{"compound": "cobalt tantalum silicide (Co2TaSi2)", "space_group": "#139", "method": "MS2", "computed energy gap [eV]": 0.00}
{"compound": "lithium copper silicide (LiCu2Si)", "space_group": "#225", "method": "r2SCAN", "remark": "without LO-TO splitting", "ω_max(Γ) [cm^-1]": 441}
{"compound": "MgCd2S2Se", "space_group": "#44", "system": "at 1 GPa", "method": "HSE06", "computed energy gap [eV]": 2.45}
{"compound": "K2PdClBr3", "space_group": "Amm2", "method": "PBEsol", "ω_max(Γ) of the simulation cell [cm^-1]": 307.6}
{"compound": "magnesium mercury zinc sulfide (MgHg2Zn2S5)", "space_group": "#119", "method": "PET-MAD-S 1.6 (machine-learned potential)", "volume per atom [Å³/atom]": 22.7}
{"compound": "lead platinum oxide (PbPtO4)", "space_group": "#65", "method": "PBEsol", "density of states within about 0.2 eV of the Fermi energy [states/eV per atom]": 0.206}
{"compound": "Pd-Ni-Ga compound PdNi2Ga", "space_group": "#123", "system": "on the lattice of PdNi2Al", "method": "BLYP", "density of states within about 0.2 eV of the Fermi energy [states/eV per atom]": 0.925, "average Fermi velocity [10⁵ m/s]": 2.428, "spin polarization P close to the Fermi level [%]": -53.78, "maximum local spin moment [μ_B]": 0.352}
{"compound": "iridium zinc germanide (IrZn2Ge)", "space_group": "#194", "method": "HSE06", "remark": "without LO-TO splitting", "ω_max(Γ) [cm^-1]": 273}
{"compound": "calcium manganese chromium selenide (CaMnCr4Se8)", "space_group": "#216", "method": "PBEsol+DMFT", "largest local d moment surviving at long times in the paramagnet [μ_B]": 4.782, "largest instantaneous d-electron local moment [μ_B]": 4.806}
{"compound": "In-Ga-Al compound InGa2Al", "space_group": "#166", "method": "mBEEF", "density of states within about 0.2 eV of the Fermi energy [states/eV per atom]": 0.400, "average Fermi velocity [10⁵ m/s]": 12.03}
{"compound": "beryllium cadmium sulfide (BeCd4S5)", "space_group": "#82", "system": "at 2 GPa", "method": "r2SCAN+D3(BJ)", "remark": "without LO-TO splitting", "ω_max(Γ) [cm^-1]": 522}
{"compound": "HgTe", "space_group": "F-43m", "system": "+2% uniaxial strain along [111]", "method": "PET-OMat-S (machine-learned potential)", "volume per atom [Å³/atom]": 37.5, "observed": "unstrained HgTe (F-43m): volume = 33.50 Å³/atom (diffraction)"}
{"compound": "orthorhombic BaSi2", "space_group": "Pnma", "method": "r2SCAN+D3(BJ)", "remark": "doubtful", "mean clamped-ion dielectric constant": 10.32, "mean long-wavelength refractive index": 3.213}
{"compound": "scandium gallium oxide (ScGaO3)", "space_group": "#12", "method": "SevenNet-0+D3(BJ) (machine-learned potential)", "volume per atom [Å³/atom]": 12.0}
{"compound": "Ga2Se2S", "space_group": "#8", "method": "optB88-vdW", "me* [m_e]": 0.23}
{"compound": "Z-phase TaCrN", "method": "PBEsol", "C33 [GPa]": 558.3, "C44 [GPa]": 137.8, "Poisson's ratio (Hill)": 0.258, "vL (polycrystal) [km s⁻¹]": 6.757, "polycrystalline transverse sound velocity [km s⁻¹]": 3.861, "Debye temperature ΘD from the average sound velocity [K]": 576.7}
{"compound": "titanium copper silicide (Ti3Cu4Si2)", "space_group": "#189", "method": "MACE-MPA-0 (machine-learned potential)", "Voigt–Reuss–Hill shear modulus [GPa]": 62.79, "Hill-averaged Young's modulus [GPa]": 163.9, "C11 [GPa]": 219.5, "C12 [GPa]": 90.70, "C13 [GPa]": 118.7, "C33 [GPa]": 170.4}
{"compound": "GaSb4P2As3", "space_group": "#119", "method": "PBEsol", "volume per atom [Å³/atom]": 27.1}
{"compound": "CoSi2Al6", "space_group": "#189", "method": "SevenNet-0 (machine-learned potential)", "C44 [GPa]": 5.91, "Poisson's ratio (Hill)": 0.430, "vL (polycrystal) [km s⁻¹]": 5.435, "polycrystalline transverse sound velocity [km s⁻¹]": 1.900, "Debye temperature ΘD from the average sound velocity [K]": 258.7}
{"compound": "Ba-Cu-Al compound BaCuAl2", "space_group": "#166", "method": "PBEsol", "out-of-plane (c-axis) ρλ product [10⁻¹⁶ Ω m²]": 19.30, "Poisson's ratio (Hill)": 0.241, "vL (polycrystal) [km s⁻¹]": 4.445, "polycrystalline transverse sound velocity [km s⁻¹]": 2.597, "Debye temperature ΘD from the average sound velocity [K]": 297.8}
{"compound": "copper tantalum sulfide", "space_group": "#215", "method": "TM", "volume per atom [Å³/atom]": 18.4}
{"compound": "antifluorite rubidium oxide", "method": "PBEsol", "volume per atom [Å³/atom]": 25.1, "observed": "volume = 25.52 Å³/atom (diffraction)"}
{"compound": "LaCl2Br", "space_group": "#166", "method": "rVV10", "E_f [eV per atom]": -2.40}
{"compound": "Nb-Mo-Al compound NbMo2Al", "space_group": "#40", "method": "PBEsol", "bulk modulus B [GPa]": 216}